Calculated properties

Q: What does r2SCAN meta-GGA give for Mo2NbSb4Ti2 (C2/m, #12)?
A: The volume is 20.5 Å³ per atom.

Task: estimate the HSE06 hybrid DFT result for NiGaO(PO4) (C2/c).
Answer: computed direct gap E_g^dir 5.18 eV

Q: What does r2SCAN meta-GGA give for TaCoSi (P-62m) (no spin)?
A: The E_form is -0.55 eV/atom.

Task: estimate the r2SCAN+U, with Eu²⁺ and U = 5 eV result for EuF6LaRb (P-6, #174).
Answer: position of the lowest unoccupied 4f level (r2SCAN+U) 15.4 eV and top of the occupied 4f states (r2SCAN+U) 4.3 eV

Task: estimate the r2SCAN meta-GGA result for Ca2C3 (P21/c).
Answer: mass density 2.64 g cm⁻³, formation energy with respect to competing phases -146 meV atom⁻¹ and cohesive energy 5.68 eV/atom

Task: estimate the DFT (PBE) result for glaserite-type K3O8ScV2.
Answer: E_form -2.57 eV/atom

Task: estimate the r2SCAN meta-GGA result for MgH2 (Fm-3m).
Answer: mass density 1.65 g cm⁻³, formation energy with respect to competing phases 112 meV atom⁻¹, cohesive energy 2.28 eV/atom and density of states at the Fermi level 0.06 per eV per atom
Measurements on MgH2 (P42/mnm) find a density of 1.4 g/cm³ and a cohesive energy of 2.27 eV per atom.

Task: estimate the HSE06 hybrid DFT result for Rb2Mg2AsP (P4mm).
Answer: computed direct gap E_g^dir 2.18 eV

Task: estimate the HSE06 hybrid DFT result for La4O4S3 (Amm2, #38).
Answer: volume 19.9 Å³ per atom

Q: What does DFT (PBE) give for CdLu2O4 (Fd-3m, #227)?
A: The E_form is -2.77 eV/atom.

Q: What does HSEsol give for Tl3InCl6 (R-3)?
A: The E_form is -1.14 eV/atom.

Task: estimate the r2SCAN+rVV10 result for AlCsO6Ti2 (P-1, #2).
Answer: formation energy with respect to competing phases 13 meV atom⁻¹

Q: What does r2SCAN meta-GGA give for K2P4O11 (C2)?
A: The volume is 16.0 Å³ per atom.

Q: What does RPBE give for GeF2 (P212121) (compare: mixture)?
A: The volume V from the Hammer–Hansen–Nørskov functional (RPBE) is 25.65 Å³ per atom and the RPBE formation energy is -2.061 eV/atom.
In experiments on it, the volume is 16.73 Å³/atom (diffraction) and the formation enthalpy is -157.35 kcal/mol (298 K).

Task: estimate the r2SCAN+rVV10 result for Ag3AuS2 (R-3m).
Answer: E_form -0.02 eV/atom

Q: What does HSE06 hybrid DFT give for Ba2BiH (I4/mmm, #139)?
A: The computed band gap is 0.00 eV.

Task: estimate the DFT (PBE) result for B2GaZr2 (P-6m2, #187).
Answer: magnetic moment 0.00 Bohr magnetons per atom

Task: estimate the r2SCAN meta-GGA result for CaCs2I6Lu (P-6m2, #187).
Answer: mass density 4.59 g cm⁻³, formation energy with respect to competing phases 54 meV atom⁻¹ and cohesive energy 3.19 eV/atom

Task: estimate the r2SCAN meta-GGA result for TiIrAl (Pnma).
Answer: volume 15.4 Å³ per atom

Task: estimate the r2SCAN meta-GGA result for Rb2KInF6 (Fm-3m).
Answer: volume 19.0 Å³ per atom
When Rb2KInF6 (Fm-3m) is measured, the volume is 18.78 Å³/atom (298 K, diffraction).

Task: estimate the r2SCAN meta-GGA result for Al4GdY (F-43m, #216).
Answer: E_form -0.57 eV/atom

Task: estimate the r2SCAN+U result for BiCoO6Ra2 (I4/mmm, #139).
Answer: computed band gap 0.58 eV

Task: estimate the r2SCAN meta-GGA result for TiFe2Ge2 (I4/mmm).
Answer: mass density 6.96 g cm⁻³, cohesive energy 4.52 eV/atom and density of states at the Fermi level 0.44 per eV per atom

Q: What does r2SCAN meta-GGA give for hexagonal NiSe (P6_3/mmc, #194)?
A: The mass density is 7.08 g cm⁻³, the formation energy with respect to competing phases is -13 meV atom⁻¹ and the cohesive energy is 3.94 eV/atom.
As measured, it has a density of 7.2 g/cm³ (hexagonal, 298 K). As measured, NiSe (phase not stated) has a cohesive energy of 728 kJ/mol (heats of formation).

Q: What does HSEsol give for double perovskite Ba2MgO6Te?
A: The volume is 13.0 Å³ per atom.

Q: What does r2SCAN meta-GGA give for KHo2CuSe4 (Cmcm)?
A: The volume is 25.3 Å³ per atom.
As measured, KHo2CuSe4 (Cmcm) has a volume of 25.16 Å³/atom (diffraction).

Q: What does r2SCAN meta-GGA give for GdIrSi (Pnma, #62)?
A: The E_form is -1.06 eV/atom.

Task: estimate the r2SCAN meta-GGA result for O3Pd2 (R-3c, #167) (remark: the magnetic order is undecided).
Answer: maximum local magnetic moment 0.12 μ_B, magnetic polarization J 0.08 T, unsigned degree of spin polarisation at E_F 8 % and E(lowest non-FM order) − E(FM) 1 meV per magnetic atom

Task: estimate the HSE06 hybrid DFT result for Cu2HfHgTe4 (P-42m, #111).
Answer: computed direct gap E_g^dir 1.49 eV

Q: What does DFT (PBE) give for trirutile CoO6Ta2?
A: The magnetic moment is 0.00 Bohr magnetons per atom.

Task: estimate the r2SCAN+U result for FMoO3V (Amm2, #38).
Answer: volume 11.3 Å³ per atom

Q: What does GW (G0W0 from r2SCAN) give for Ca2N2Zn (I4/mmm, #139) (start: r²SCAN)?
A: The computed band gap is 1.90 eV.
In experiments on Ca2N2Zn (I4/mmm), the band gap is 1.6 eV (crystalline Ca2N2Zn, powder).